DFT results

Compound; Symmetry; Case; Theory; Result; observed
wurtzite indium phosphide; P6_3mc, no. 186; -; PBEsol; "mass density 4.770 g/cm^3; mean nearest-neighbour (NN) spacing 2.543 Å; unit-cell parameter a 4.149 Å; lattice parameter c 6.809 Å; mean distance between the phosphorus site and the 4 closest atoms 2.545 Å"; "InP (F-43m): density = 4.79 g/cm³ (theoretical density); InP (P63mc): a = 4.142, c = 6.801 Å (nanostructure, X-ray diffraction)"
InMgBi; P4/nmm, no. 129; -; r2SCAN; "mass density 6.712 g/cm^3; mean nearest-neighbour (NN) spacing 3.076 Å; unit-cell parameter a 4.921 Å; lattice parameter c 7.112 Å; mean distance between the indium site and the 9 closest atoms 3.366 Å"; -
HgZnS2; P3m1, no. 156; -; PBEsol; "mass density 6.171 g/cm^3; mean nearest-neighbour (NN) spacing 2.378 Å; unit-cell parameter a 3.948 Å; lattice parameter c 6.579 Å; mean distance between the mercury site and the 4 closest atoms 2.515 Å"; -
Li4Zn4AsP3; P-43m, no. 215; -; PBEsol; "mass density 4.044 g/cm^3; mean nearest-neighbour (NN) spacing 2.471 Å; unit-cell parameter a 5.725 Å; average distance from P to its 8 nearest neighbors 2.469 Å; average distance from As to its 8 nearest neighbors 2.510 Å"; -
Be2ZnCu3; P-3m1, no. 164; -; PBEsol; "mass density 7.194 g/cm^3; mean nearest-neighbour (NN) spacing 2.340 Å; unit-cell parameter a 3.881 Å; lattice parameter c 4.848 Å; average distance from Be to its 8 nearest neighbors 2.373 Å; average distance from Zn to its 8 nearest neighbors 2.449 Å"; -
Ca3Tl2Cd; P-3m1, no. 164; -; PBEsol; "mass density 6.483 g/cm^3; mean nearest-neighbour (NN) spacing 3.268 Å; unit-cell parameter a 5.369 Å; lattice parameter c 6.581 Å; average distance from Tl to its 8 nearest neighbors 3.287 Å; average distance from Cd to its 8 nearest neighbors 3.292 Å"; -
CdPbS2; P-4m2; -; r2SCAN; "mass density 5.263 g/cm^3; mean nearest-neighbour (NN) spacing 2.639 Å; unit-cell parameter a 4.347 Å; lattice parameter c 6.407 Å; mean distance between the lead site and the 4 closest atoms 2.840 Å"; -
lanthanum hexaboride; Pm-3m, no. 221; under biaxial strain of -0.8% in the (001) plane; PBEsol; "mass density 4.877 g/cm^3; mean nearest-neighbour (NN) spacing 1.835 Å; shortest B–neighbor distance in the first coordination shell 1.634 Å; largest B–ligand distance in the first coordination shell 1.749 Å; out-of-plane strain ε⊥ for the (001) orientation 0.091 %"; unstrained LaB6 (cubic, Pm-3m): density = 4.76 g/cm³ (298 K)
NbIr2Al; P4/mmm, no. 123; -; PBEsol; "mass density 14.47 g/cm^3; mean nearest-neighbour (NN) spacing 2.634 Å; unit-cell parameter a 2.878 Å; lattice parameter c 6.989 Å; mean distance between the iridium site and the 14 closest atoms 2.856 Å"; -
TiCuAl; P3m1, no. 156; -; PBEsol; "mass density 5.315 g/cm^3; mean nearest-neighbour (NN) spacing 2.654 Å; unit-cell parameter a 2.737 Å; lattice parameter c 6.664 Å; mean distance between the titanium site and the 12 closest atoms 2.759 Å"; -
BAlSb2; P-4m2, no. 115; -; PBEsol; "mass density 5.004 g/cm^3; mean nearest-neighbour (NN) spacing 2.417 Å; unit-cell parameter a 3.985 Å; lattice parameter c 5.879 Å; mean distance between the boron site and the 4 closest atoms 2.352 Å"; -
TaNbN2; P-6m2; -; PBEsol; "mass density 11.77 g/cm^3; mean nearest-neighbour (NN) spacing 2.214 Å; unit-cell parameter a 2.929 Å; lattice parameter c 5.731 Å; mean distance between the nitrogen site and the 6 closest atoms 2.216 Å"; -